First-principles data

According to DFT-HSE06, intermetallic Hf3Zr2TiAu6 (Cmm2) has an average volume per atom of 19 Å³ per atom.
According to r2SCAN+D3(BJ), C4H3BrN2 (P21/c) (P = 4 GPa) has an average volume per atom of 10 Å³ per atom. As measured, C4H3BrN2 (P21/c) at ambient pressure has a volume of 12.61 Å³/atom (193 K, diffraction).
According to PET-OMat-S (machine-learned potential), HfMnAu6 (C2/m) has an average volume per atom of 18 Å³ per atom.
At the DFT-r2SCAN level, the lanthanum tin selenide La4SnSe3 (I4/mmm) (under uniaxial strain of -1.5% in the [110] direction) shows an average volume per atom of 30 Å³ per atom.
At the DFT-HSE06 level, intermetallic Ag7Pb3 (C2/m) (P = 2.5 GPa) shows an average volume per atom of 20 Å³ per atom.
According to DFT-HSE06, orthorhombic dichromium boride has an average volume per atom of 9 Å³ per atom. In experiments on Cr2B (I4/mcm), the volume is 9.67 Å³/atom (diffraction).
According to DFT-HSE06, Sb4N6Se (Pnnm) has an average volume per atom of 22 Å³ per atom.
According to rigid-ion Morse (force field), zirconia (ZrO2) (Pbcn) has an average volume per atom of 13 Å³ per atom. Experimentally, ZrO2 (P21/c) has a volume of 11.74 Å³/atom (diffraction).
At the DFT-PBEsol level, Ba1 Cu1 Sb1 Te3 (P21/m) shows an average volume per atom of 32 Å³ per atom.
At the MACE-MPA-0 (machine-learned potential) level, Nb1 O9 Sr3 Ta1 Zn1 (P3m1) shows an average volume per atom of 13 Å³ per atom.
According to DFT-r2SCAN, InTaO4 (P1) has an average volume per atom of 12 Å³ per atom. In experiments on InTaO4 (P2/c), the volume is 11.98 Å³/atom (diffraction).
At the DFT-PBEsol level, the sodium rubidium lanthanum oxide NaRbLa2O4 (P-6m2) shows an average volume per atom of 18 Å³ per atom.
According to DFT-PBEsol, intermetallic Fe5Co5PtNi (Imm2) (+0.5% (001) biaxial strain) has an average volume per atom of 11 Å³ per atom.
According to HSE06+D3(BJ), C4H12Br6O4Ta2 (P-1) (at 1 GPa) has an average volume per atom of 14 Å³ per atom. As measured, C4H12Br6O4Ta2 (P-1) at ambient pressure has a volume of 14.38 Å³/atom (100 K, diffraction).
At the revTPSS level, sodium titanium disulfide (NaTiS2) (P-3m1) (P = 5 GPa) shows an average volume per atom of 17 Å³ per atom. Measurements on NaTiS2 (R-3m) at ambient pressure find a volume of 17.87 Å³/atom (diffraction).
According to PET-OMat-S+D3(BJ) (machine-learned potential), Al2 As1 Ga3 P4 (R3m) (+1% (0001) biaxial strain) has an average volume per atom of 21 Å³ per atom.
According to rVV10, C18H16Cl2N4Pd (P-1) (at 1.5 GPa) has an average volume per atom of 10 Å³ per atom. Experiment gives C18H16Cl2N4Pd (P-1) at ambient pressure a volume of 10.83 Å³/atom (293 K, diffraction).
At the DFT (LDA) level, the barium strontium calcium sulfide Ba2SrCaS4 (P2/m) shows an average volume per atom of 27 Å³ per atom.
At the DFT-r2SCAN level, intermetallic Hf2Pd3Au4 (C2/m) shows an average volume per atom of 17 Å³ per atom.
At the PET-OMat-S (machine-learned potential) level, intermetallic Ag7Ni2 (Fmmm) shows an average volume per atom of 16 Å³ per atom.
At the DFT-PBEsol level, RuIrCo6 (Pmm2) shows an average volume per atom of 11 Å³ per atom.
According to DFT-HSE06, As1 In1 Se1 Zn1 (R3m) has an average volume per atom of 26 Å³ per atom.
According to DFT-r2SCAN, the tantalum hafnium chromium nitride Ta2Hf3CrN6 (C2/m) has an average volume per atom of 11 Å³ per atom.
According to DFT-r2SCAN, CoNi4Pd3 (Cmmm) has an average volume per atom of 12 Å³ per atom.
According to DFT (LDA), A15 Mo3Pt (Pm-3n) (P = 20 GPa) has an average volume per atom of 14 Å³ per atom. Measurements on Mo3Pt (Pm-3n) at ambient pressure find a volume of 15.50 Å³/atom (diffraction).
According to DFT-r2SCAN, the zirconium indium nitride Zr3InN (Pm-3m) has an average volume per atom of 18 Å³ per atom.
According to PET-OMAD-S (machine-learned potential), the titanium cobalt nickel silicide Ti2CoNiSi2 (R3m) (+3% (0001) biaxial strain) has an average volume per atom of 15 Å³ per atom.
At the DFT-PBEsol level, the lanthanum nickel copper silicide La2NiCuSi4 (Amm2) shows an average volume per atom of 18 Å³ per atom.
At the WC level, the copper tantalum antimonide CuTa2Sb3 (P-4m2) shows an average volume per atom of 19 Å³ per atom.
At the HSE06+D3 level, C9H8BrNO2 (P-1) (P = 8 GPa) shows an average volume per atom of 8 Å³ per atom. When C9H8BrNO2 (P-1) at ambient pressure is measured, the volume is 11.08 Å³/atom (296 K, diffraction).
At the SevenNet-l3i5 (machine-learned potential) level, intermetallic Ti4CoCu3 (I4mm) (-0.8% (001) biaxial strain) shows an average volume per atom of 14 Å³ per atom.
At the PET-OMat-S (machine-learned potential) level, intermetallic Hf2NbIn (Cmcm) shows an average volume per atom of 21 Å³ per atom.